Computed values

[DFT (r2SCAN)] tetragonal S2SeTeZn4 in P-4m2, No. 115, As replacing S, sublattice concentration 1/8: lattice constant a = 3.977 Å, lattice constant c = 11.43 Å, mean distance from the doped site to its 4 nearest neighbours = 2.385 Å, change in volume per atom = 0.626 %
[hybrid DFT (HSE06)] tetragonal Ba2FeO6Ta in P4/mmm, No. 123, neutral O self-interstitial, supercell size: 30 atoms (remark: not the ground state): density of states within about 0.4 eV of the Fermi level = 0.002 states/eV per atom, net spin moment of the cell = 15 μB, largest spin moment on one atom = 4.171 μB
[AM05] tetragonal O4SbSc in I4_1md, No. 109, Ge replacing Sb, sublattice concentration 1/4 (remark: doubtful: it includes the strain energy of another functional's geometry): substitution energy = 1.6 eV
[DFT-LDA] InGaS2Se in Cm (remark: doubtful: it includes the strain energy of another functional's geometry): formation energy = -0.6 eV/atom
[DFT (r2SCAN)] monoclinic Ga2Mg3O8Sn in Cm, No. 8, neutral Ga-site vacancy (site 2 of 2), supercell size: 28 atoms: net spin moment of the cell = 3 μB, largest spin moment on one atom = 0.716 μB
[HSE06+D3] monoclinic Pt4S3Se5 in Pm, No. 6, 2D form, 2-layer: mean distance to the nearest neighbour = 2.422 Å, height between the outermost atoms = 8.169 Å, mean spacing of the layers = 5.362 Å
[TM] trigonal PdYZn in P31m, No. 157, In replacing Zn, sublattice concentration 1/9: density of states within about 0.4 eV of the Fermi level = 0.666 states/eV per atom
[DFT (PBEsol)] orthorhombic Al2As2Ga3P3 in F222, No. 22: hole mass (harmonic mean over directions) = 0.226 m_e
[DFT (PBEsol)] (0001)-oriented hexagonal InPt3 surface in P6_3/mmc, No. 194, slab thickness = 11.5 Å: density of states within about 0.2 eV of the Fermi level = 0.915 states/eV per atom
[DFT (PBEsol)] trigonal CGe3Si4 in P3m1, No. 156, B replacing C, sublattice concentration 1/4: substitution energy = -1.2 eV
[r2SCAN-L] hexagonal Ga3Mg3Ni2Pd in P-6, No. 174: density of states within about 0.4 eV of the Fermi level = 0.447 states/eV per atom, energy of mixing from MgPdGa and MgNiGa in the P-62m structure = -9.080 meV/atom
[r2SCAN+rVV10] Ga2Al4N3P3 in Cm, Fe substituting for Ga (4-fold site), 1 in 4: substitution energy = 1.3 eV
[r2SCAN+D4] Ga3AlSe2S2 in P3m1, neutral Ga-on-Se antisite (site 1 of 2), 32-atom cell (remark: doubtful: the moment doesn't fit the electron count, so bands are partly filled on this k-mesh): net spin moment of the cell = 0.555 μB, largest spin moment on one atom = 0.125 μB
[vdW-DF-cx] (010)-oriented orthorhombic O4SiSr2 surface in Fddd, No. 70, slab thickness = 12.7 Å (remark: doubtful: it includes the strain energy of another functional's geometry): surface energy = 1.5 J/m2
[WC] wurtzite-derived Mg2N3P, Sb replacing Mg, with 25% antimony (remark: doubtful: the moment doesn't fit the electron count, so bands are partly filled on this k-mesh): net spin moment of the cell = 0.634 μB, largest spin moment on one atom = 0.306 μB
[DFT (r2SCAN)] rhombohedral Mo2Nb2W3 in R-3m, No. 166: lattice constant a = 4.516 Å, lattice constant c = 19.39 Å
[DFT (r2SCAN)] monoclinic AsBiP4Y6 in C2/m, No. 12: mean distance from As to its 6 nearest neighbours = 2.909 Å, mean distance from P to its 6 nearest neighbours = 2.878 Å
[hybrid DFT (HSE06)] half-Heusler GeNiTi: lattice constant a = 5.604 Å, density = 6.763 g/cm³, mean distance to the nearest neighbour = 2.427 Å, mean distance from Ti to its 4 nearest neighbours = 2.427 Å; vs expt.: GeNiTi (NiTiSi type, Pnma): density = 7.11 g/cm³ (293 K, X-ray density, X-ray diffraction)
[DFT (PBEsol)] rhombohedral AsSbSc2 in R-3m, No. 166, Te replacing Sb, sublattice concentration 1/7: substitution energy = -0.9 eV
[SevenNet-0 (machine-learned potential)] tetragonal Ba8Bi4CaN4Sr3 in I4/mmm, No. 139: volume = 33 Å³/atom
[HSE06+D3] TiCl2 in Cm: volume = 19 Å³/atom
[GFN1-xTB (tight binding)] monoclinic Al2BGaInP5 in Cm, No. 8 (remark: doubtful: it includes the strain energy of another functional's geometry): energy of mixing from InGa3BP5 and InAl3BP5 in the R3m structure = -23.99 meV/atom
[DFT (r2SCAN)] trigonal Cu2Hf3PtZn3 in P31m, No. 157, neutral Pt-on-Zn antisite, supercell size: 27 atoms: density of states within about 0.4 eV of the Fermi level = 0.639 states/eV per atom
[DFT-LDA] Cu2Sn3, (0001)-oriented slab, approximately 13 Å thick, with Sb on the outermost Sn sites (remark: doubtful): work function = 4.9 eV
[DFT (r2SCAN)] tetragonal AuCo2Zr2 in P4/mbm, No. 127, neutral Co-on-Zr antisite, 30-atom supercell, elemental reference states (remark: doubtful: the cells may be in different spin or electronic states, so their differences needn't come from the stated change): formation energy = 0.5 eV
[hybrid DFT (HSE06)] cristobalite-like GeSe2 in I-42d, No. 122: theoretical widest gap near the Fermi level = 2.314 eV, theoretical gap between filled and empty levels = 2.314 eV; vs expt.: GeSe2 (P21/c): band gap = 2.74 eV (at an unstated temperature)
[DFT (r2SCAN)] ZrInAl2 in I-4m2, neutral Al vacancy (site 1 of 2), 36-atom cell: mean outward shift of the defect site's first shell of neighbours = -0.009 Å, largest shift of a host atom = 0.058 Å
[hybrid DFT (HSE06)] monoclinic As3PSi2Zn2 in C2, No. 5, S replacing P, sublattice concentration 1/4 (remark: doubtful: the k-mesh, or the interpolation on it, may be too coarse): theoretical widest gap near the Fermi level = 1.454 eV
[HSE12] rhombohedral Ni3Ti4 in R-3, No. 148, Mn replacing Ti (site 1 of 3), sublattice concentration 1/16: density of states within about 0.4 eV of the Fermi level = 0.540 states/eV per atom
[PBEsol+D3(BJ)] monoclinic K2SSe3SrZn2 in Cm, No. 8 (remark: doubtful: it includes the strain energy of another functional's geometry): energy of mixing from K2SrZn2S4 and K2SrZn2Se4 in the C2/m structure = 9.863 meV/atom
[DFT (PBEsol)] monoclinic Br2Cs2I4Ta in C2/m, No. 12: volume = 39 Å³/atom
[r2SCAN+rVV10] BiI in P-1, neutral I vacancy (site 3 of 4), 32-atom cell: net spin moment of the cell = 1 μB, largest spin moment on one atom = 0.400 μB